First-principles data

At the PBE level, CuAuF5 (P-1) shows a net magnetic moment μ of 0.00 Bohr magnetons per atom.
According to PBE, LuBiO4 (P2/c, #13) has a density ρ of 9.46 g/cm3, an E_hull (compound itself excluded from the hull) of 19 meV/atom and an energy of cohesion of 5.15 eV per atom.
According to PBE, CsBaBr2Cl (Pnma, #62) has a density ρ of 3.71 g/cm3, an E_hull (compound itself excluded from the hull) of 16 meV/atom and an energy of cohesion of 3.54 eV per atom.
According to a learned potential, on a structure that the potential relaxed and DFT didn't, TlPdSb2O8 (P1, #1) has a MLIP-relaxed volume (no DFT relaxation) of 11.91 Å^3/atom, a MLIP formation energy (MLIP-relaxed structure, no DFT relaxation) of -1.146 eV per atom and a ΔE_MLIP vs. competing phases (MLIP-relaxed, not DFT-relaxed) of 58 meV/atom.
According to r2SCAN+rVV10, KWOF5 (I4mm, #107) has a formation energy of -2.92 eV per atom.
At the r2SCAN+rVV10 level, PbSiO3 (R-3) shows a compression modulus of 51 GPa. Measurements on PbSiO3 (P2/c) find a bulk modulus of 52 GPa (synchrotron X-ray diffraction in a diamond anvil cell with helium).
At the r2SCAN level, CuUO4 (copper uranate) (P21/c, #14) shows a net magnetic moment μ of 0.00 Bohr magnetons per atom.
According to r2SCAN, B8 barium oxide has a formation energy of -2.75 eV per atom. Experiment gives BaO (Fm-3m) a formation enthalpy of -553.5 kJ/mol.
At the r2SCAN+rVV10 level, Ra2ZnAs2 (Ibam, #72) shows an average volume per atom of 32.4 Å^3/atom.
At the r2SCAN+rVV10 level, CsThICl3F (Pnma) shows a density ρ of 3.97 g/cm3, an E_hull (compound itself excluded from the hull) of 54 meV/atom and an energy of cohesion of 4.57 eV per atom.
According to PBE, LuBiTeO6 (P21212, #18) has a formation energy of -1.82 eV per atom.
According to HSE06, AgZnF3 (Pm-3m, #221) has a computed band gap of 3.87 eV.
At the HSE06 level, CsRb2P7 (P41, #76) shows a computed band gap of 3.00 eV.
At the r2SCAN level, Ba2BiUO6 (R-3, #148) shows an average volume per atom of 17.2 Å^3/atom.
At the r2SCAN level, Sn4Ge2SbAs3 (P3m1, #156) shows a formation energy of -0.01 eV per atom.
According to r2SCAN+U, Tl3MnCl5 (P63/mcm, #193) has an average volume per atom of 27.4 Å^3/atom.
According to r2SCAN, LiAlSi3O8 (P1) has a net magnetic moment μ of 0.00 Bohr magnetons per atom.
According to r2SCAN, YTi2Si2 (I4/mmm) has a formation energy of -0.77 eV per atom.
According to r2SCAN, LaFe4P12 (Im-3) has a shear modulus of 130 GPa and a modulus of elasticity of 309 GPa.
At the r2SCAN level, Tm2CuO4 (Cmce, #64) shows a formation energy of -3.05 eV per atom.
According to r2SCAN+rVV10, Cs2MnCl6 (Fm-3m) has a formation energy of -1.86 eV per atom.
According to DD-r2SCANH with spin-orbit coupling, BaH2 (barium hydride) (P42/mnm, #136) has a DD-r²SCANH E_g(min. direct) − E_g(fundamental) of 0.00 eV.
At the HSE06 level, Be3ScO3F3 (R3, #146) shows a computed band gap of 7.05 eV.
At the HSE06 level, Sr3Tm2S6 (R-3c, #167) (remark: 4f levels left out) shows a computed min. direct gap of 3.23 eV.
According to r2SCAN, Ca2RhOsO6 (P21/c, #14) has an average volume per atom of 11.4 Å^3/atom.
According to r2SCAN, HfZr2O6 (C2/c) has an average volume per atom of 11.2 Å^3/atom.
According to HSE06, Lu3ZnP3S (R3m, #160) has a computed min. direct gap of 1.66 eV.
According to r2SCAN, CaHg2Al2 (I4/mmm, #139) (NSP calculation) has a computed band gap of 0.00 eV.
According to r2SCAN, PbCuF8 (C2/m) has a net magnetic moment μ of 0.00 Bohr magnetons per atom.
At the r2SCAN level, K2MgH4 (I4/mmm, #139) (element: H) shows an average H binding energy of 0.77 eV per atom, a (V_filled − V_empty)/V_empty for H insertion of -32.2 %, an energy above competing phases after complete H removal of 200 meV/atom and an energy above hull after full H removal of 200 meV/atom.
At the r2SCAN0 level, KSbF6 (potassium hexafluoroantimonate) (R-3m, #166) shows a computed min. direct gap of 9.13 eV, a density ρ of 3.75 g/cm3 and an E_hull (compound itself excluded from the hull) of 6 meV/atom. Experimentally, KSbF6 (cubic, Ia-3) has a density of 3.457 g/cm³.
According to r2SCAN, LaNi2Si5 (P4mm, #99) has a shear modulus of 72 GPa and a modulus of elasticity of 182 GPa.